{"formula": "tetragonal Ti₂RuNi₂Pt₅", "sg": "P4/mmm", "xc": "PET-OMat-S (machine-learned potential)", "bulk modulus B [GPa]": 209}
{"formula": "triclinic Rb₂PbHfSe₄", "sg": "P1", "xc": "DFT-r2SCAN", "V/N [Å3/atom]": 30.4}
{"formula": "orthorhombic SrAuGe₂", "sg": "Cmcm", "case": "+2% biaxial strain parallel to (001)", "xc": "MACE-MPA-0 (machine-learned potential)", "V/N [Å3/atom]": 24.1}
{"formula": "cubic Be₂Ge", "sg": "Fm3̄m", "xc": "DFT-HSE06", "calculated band-gap energy [eV]": 0.00}
{"formula": "rhombohedral bismuth nickelate", "sg": "R3̄c", "xc": "DFT-PBEsol", "V/N [Å3/atom]": 10.9}
{"formula": "trigonal Al₅RhPt₂", "sg": "P3m1", "xc": "DFT-r2SCAN", "volumetric mass density [g/cm^3]": 8.611, "average distance from each atom to its closest neighbor [angstrom]": 2.555, "lattice constant a [angstrom]": 2.892, "lattice constant c [angstrom]": 16.72, "average distance from the Al site to its 12 nearest neighbors [angstrom]": 2.790}
{"formula": "trigonal ordered ZrS₀.₂₅Se₁.₅Te₀.₂₅", "sg": "P3m1", "xc": "r2SCAN+D3(BJ)", "bulk modulus B [GPa]": 33}
{"formula": "trigonal Sr₃Pb₃N₂Bi₂", "sg": "P3̄m1", "case": "at a pressure of 1 GPa", "xc": "B3LYP", "remark": "doubtful", "calculated band-gap energy [eV]": 0.60}
{"formula": "trigonal Al₃B₅N₅As₃", "sg": "P3m1", "case": "in the Al₃B₅N₅P₃ lattice", "xc": "SCAN+rVV10", "average DOS within approximately ±0.4 eV of the Fermi level [states/eV per atom]": 0.298}
{"formula": "trigonal silver fulminate (AgNCO)", "sg": "R3̄", "xc": "rev-vdW-DF2", "conduction-band effective mass [mₑ]": 1.64}
{"formula": "monoclinic Bi₂GaS₄I", "sg": "C2/m", "xc": "DFT-r2SCAN", "conduction-band effective mass [mₑ]": 0.41}
{"formula": "L12 Ni₃Fe", "sg": "Pm3̄m", "experiment": "ordered moment = 2.75 μB (for Fe, neutron diffraction)", "xc": "DFT (LDA)", "average DOS within approximately ±0.2 eV of the Fermi level [states/eV per atom]": 0.836, "avg. Fermi velocity vF [10⁵ m/s]": 2.615, "spin polarization near EF [%]": -61.91, "largest single-site spin moment (m_max) [μ_B]": 2.706}
{"formula": "orthorhombic Ag₃NbS₂Se₂", "sg": "Cmm2", "xc": "MN12-L", "reciprocal of the direction-averaged inverse hole effective mass [mₑ]": 0.619}
{"formula": "ScMnFe2C", "sg": "P4/mmm", "xc": "PET-OMat-S (machine-learned potential)", "remark": "without LO-TO splitting", "maximum zone-center phonon frequency (no LO-TO splitting) [cm⁻¹]": 632}
{"formula": "monoclinic MnNi₈Cu₂", "sg": "C2/m", "xc": "DFT-r2SCAN", "volumetric mass density [g/cm^3]": 9.014, "average distance from each atom to its closest neighbor [angstrom]": 2.464, "lattice constant a [angstrom]": 12.69, "b [angstrom]": 3.522, "lattice constant c [angstrom]": 5.564, "lattice angle β of the conventional cell [deg]": 105.2}
{"formula": "orthorhombic Cd₃STe₂", "sg": "Imm2", "case": "-3% biaxial strain parallel to (001)", "xc": "SOGGA", "V/N [Å3/atom]": 29.8}